Calculated properties

Crystal; Symmetry; Method; Volume [Å³/atom]; observed
Rb2AgF4; I4/mmm; r2SCAN; 19.0; -
Y2Ni16Ga; R3m; r2SCAN; 12.4; -
Nb6FePt; Pm-3; r2SCAN; 17.0; -
Sr2MgZrS5; Cmc21; r2SCAN; 23.7; -
Sm2CdGe2; P4/mbm; r2SCAN; 23.4; -
Sr2PtSn3; Cm; r2SCAN; 27.4; -
La6In2NF; Fm-3m; r2SCAN+rVV10; 26.6; -
NbZnGaAl; I-4m2; r2SCAN; 15.7; -
LaY2Ag3; P4/mmm; r2SCAN; 25.1; -
CrSnVO6; P42nm; r2SCAN+U; 10.5; -
Na2RaPb4; I4/mmm; r2SCAN; 33.1; -
Ca8GaAl2; C2/m; r2SCAN; 31.8; -
V3AsO9; Cc; r2SCAN; 18.1; -
Sc5Ni4Ag; P4/mmm; r2SCAN; 16.4; -
Lu2WO6; C2/c; r2SCAN; 12.2; Lu2WO6 (P2/c): volume = 11.96 Å³/atom (300 K, diffraction)
K4Mg3MnF12; Im-3m; r2SCAN+U; 13.1; -
ScNiPtGa; P-6m2; r2SCAN; 15.7; -
PaNpO4; P4/mmm; r2SCAN; 13.6; -
Co2MnS4; P4122; r2SCAN; 16.0; -
KNaCuBr4; P-1; r2SCAN+rVV10; 28.5; -
Gd3NiAlS7; P63; r2SCAN; 20.7; -
YSn4; Imma; r2SCAN; 26.7; -
CsGdCdSe3; Cmcm; r2SCAN+rVV10; 31.4; volume = 31.48 Å³/atom (153 K, diffraction)
YNbO4; I41/amd; r2SCAN; 14.6; YNbO4 (C2/c): volume = 12.36 Å³/atom (diffraction)
YScPTe; R3m; r2SCAN; 23.9; -
Y3Zn8In; R3m; r2SCAN; 18.6; -
Sc3Cu2In3; P-62m; r2SCAN; 19.7; -
RbNpTaO6; Imma; r2SCAN+U; 17.1; -
CrNiRh2; P4/mmm; r2SCAN; 12.9; -
Mn2CoSb; Imm2; r2SCAN; 15.2; -
Mn6O5F7; P1; r2SCAN+U; 11.2; -
Sr2Ag4AlSn3; P-4m2; r2SCAN; 24.4; -